Computed values

diffusion Monte Carlo on cohesion (with LDA's fixed nodes) predicts that Ba$_{2}$BrP (R$\bar{3}$m) has an atomisation energy per atom calculated with diffusion QMC of 3.99 eV atom⁻¹.
G₀W₀@HSE06 with spin-orbit coupling predicts that InKSe$_{2}$ (I$\bar{4}$2d) has a signed inversion gap at the G0W0 level (negative when bands are inverted) of 2.86 eV and a classification margin from one-shot GW of 2.86 eV.
r2SCAN meta-GGA gives wurtzite GaN a theoretical density of 6.11 g/cc, an E$_{compound}$ − E$_{competing}$ phases of -646 meV atom⁻¹ and a cohesive energy per atom of 4.47 eV atom⁻¹. In experiments on it, the density is 6.07 g/cm³ (hexagonal) and the cohesive energy is 4.48 eV per atom (printed per chemical bond, four bonds per atom pair).
r2SCAN meta-GGA gives Sc3OsC4 (Immm) a bulk modulus B of 203 GPa.
DD-RSH-CAM with spin-orbit coupling predicts that As$_{4}$BeCdGe$_{2}$ (I$\bar{4}$) has a calculated band-gap energy of 0.93 eV.
HSE06 hybrid DFT gives AsS$_{6}$Sb$_{3}$ (Pmc2$_{1}$) a calculated direct gap E$_{g}$^dir of 1.47 eV.
r2SCAN meta-GGA gives Nb$_{2}$S (P4/nmm) a bulk modulus B of 76 GPa.
r2SCAN meta-GGA predicts that CaNbO$_{4}$ (P2$_{1}$/c) has an atomic volume of 12.6 A^3/atom.
HSE06 hybrid DFT predicts that O$_{7}$SrTi$_{3}$ (P2$_{1}$/m) has a formation energy per atom of -3.24 eV atom⁻¹.
r2SCAN+DMFT at 600 K, paramagnetic predicts that AlNiTe$_{7}$Y$_{3}$ (P6$_{3}$) has a calculated energy gap of the paramagnetic state from dynamical mean-field theory of 0.0 eV.
r2SCAN+rVV10 gives the (01-15) surface of α-GeTe (R3m) a surface energy of 0.38 J m-2.
r2SCAN meta-GGA predicts that CsI$_{3}$Mg (P6$_{3}$/mmc) has a formation energy per atom of -1.48 eV atom⁻¹.
HSE06 hybrid DFT gives Ca$_{6}$S$_{8}$Zr (Fm$\bar{3}$m) a calculated direct gap E$_{g}$^dir of 3.08 eV.
HSE06 hybrid DFT gives O$_{6}$Sr$_{2}$TaY (P2$_{1}$/c) a calculated band-gap energy of 5.50 eV. As measured, O6Sr2TaY (P21/c) has an optical gap of 4.7 eV (at room temperature, from the onset of optical absorption).
r2SCAN+rVV10 predicts that Cl$_{4}$H$_{2}$Sr (Fdd2) has a magnetic moment per atom of 0.00 μ_B/atom.
HSE06 hybrid DFT gives FeO (C2/c) a magnetic moment per atom of 0.00 μ_B/atom.